Calculated properties

SiSSe (space group P2221) was studied in HSE06+D3, where its calculated VBM–CBM gap equals 2.4 eV.
Within HSE06, Cs2GeClBr3 (space group Immm) is found to have a calculated VBM–CBM gap of 2.0 eV.
Ti4N3SO (space group Cm) (under biaxial strain of +1.6% in the (001) plane, other dimensions fixed) was studied in r²SCAN, where its calculated VBM–CBM gap equals 0.0 eV.
Within GW (G0W0@PBE), C16H48Ge4Ga2P2 (space group P-1) is found to have a calculated VBM–CBM gap of 5.9 eV.
MgCdY6Si4 (space group P4/mmm) (constrained to the MgCdY6Al4 lattice) was studied in HSE12, where its calculated VBM–CBM gap equals 0.0 eV.
Within PBEsol+DMFT, La2PdCuSb2O2 (space group P-4m2) is found to have a calculated VBM–CBM gap of 0.0 eV.
C10F4N4S4 (space group P2_1/c) was studied in HSE06+D3(BJ), where its calculated VBM–CBM gap equals 2.1 eV.
Within r2SCAN-L, CoNi5 (space group C2/m) (+2% isotropic strain within the (001) plane) is found to have a calculated VBM–CBM gap of 0.0 eV.
Si4Ge3Sn (space group Pmm2) (+1.5% isotropic strain within the (010) plane) was studied in B3LYP, where its calculated VBM–CBM gap equals 1.6 eV.
V4Mo3Ir (space group P4/mmm) was studied in LAK, where its calculated VBM–CBM gap equals 0.0 eV.
SnO (space group Cmce) (under an applied pressure of 2 GPa) was studied in HSE06+D3, where its calculated VBM–CBM gap equals 1.8 eV. In experiments on SnO (P4/nmm) at ambient pressure, the band gap is 0.7 eV.
Sr2Ag2ZrSe4S (space group Cm) was studied in evGW@r2SCAN, where its calculated VBM–CBM gap equals 1.3 eV.
SiGe2 (space group C222_1) was studied in B1WC, where its calculated VBM–CBM gap equals 1.4 eV.
Within HSE06, BeCu2SiS4 (space group Ama2) is found to have a calculated VBM–CBM gap of 2.4 eV.
Bi3InS6 (space group R3m) (under an applied pressure of 1 GPa) was studied in HSE06+D3, where its calculated VBM–CBM gap equals 1.5 eV.
CH6F6N3P (space group R-3m) was studied in HISS, where its calculated VBM–CBM gap equals 8.1 eV.
Within HSE06, ZnGa3 (space group P4/mmm) (ε_[110] = +1.5%, uniaxial) is found to have a calculated VBM–CBM gap of 0.0 eV.
Within rSCAN, Mg2HfBiO6 (space group R3) (+1.2% biaxial strain in the (0001) plane) is found to have a calculated VBM–CBM gap of 0.0 eV.
TiMnTe8 (space group P422) was studied in r²SCAN, where its calculated VBM–CBM gap equals 0.0 eV.
Within optPBE-vdW, LaPdSn2 (space group P4/nmm) is found to have a calculated VBM–CBM gap of 0.0 eV.
Within HSE06, In2Ga4AlSb7 (space group R3m) (+1.5% isotropic strain within the (11-20) plane) is found to have a calculated VBM–CBM gap of 0.2 eV.
Within PBEsol, RbYbS2 (space group P6_3/mmc) (remark: 4f levels left out) is found to have a calculated VBM–CBM gap of 2.2 eV.
CaV2O6 (space group C2/m) (ε_[010] = -1%, uniaxial) was studied in HSE06, where its calculated VBM–CBM gap equals 4.6 eV.
Sr4Ti4O11 (space group Amm2) was studied in TPSS, where its calculated VBM–CBM gap equals 0.0 eV.
WHfS4 (space group Cmm2) was studied in HSE06+D3(BJ), where its calculated VBM–CBM gap equals 0.0 eV.
O (space group I4/mmm) was studied in BEEF-vdW, where its calculated VBM–CBM gap equals 0.0 eV.
Within MS0, GdNiSb2 (space group P4/nmm) is found to have a calculated VBM–CBM gap of 0.0 eV.
Within HSE06, Ba2Mg4Cu2ZnCd (space group P4mm) is found to have a calculated VBM–CBM gap of 0.0 eV.
KO (space group Cmce) was studied in B1WC, where its calculated VBM–CBM gap equals 3.9 eV.
Within PBEsol+D3(BJ), C8H8O2S2 (space group P-1) is found to have a calculated VBM–CBM gap of 1.3 eV.
Within HSE06, chalcopyrite CuAlTe2 (+3% isotropic strain within the (001) plane) is found to have a calculated VBM–CBM gap of 2.0 eV. As measured, unstrained CuAlTe2 (I-42d) has a band gap of 2.06 eV (approximate).
Hg5Se4Te (space group R3m) (constrained to the Cd5Se4Te lattice) was studied in PBEsol0 (remark: doubtful: the k-mesh, or the interpolation on it, may be too coarse), where its calculated VBM–CBM gap equals 0.2 eV.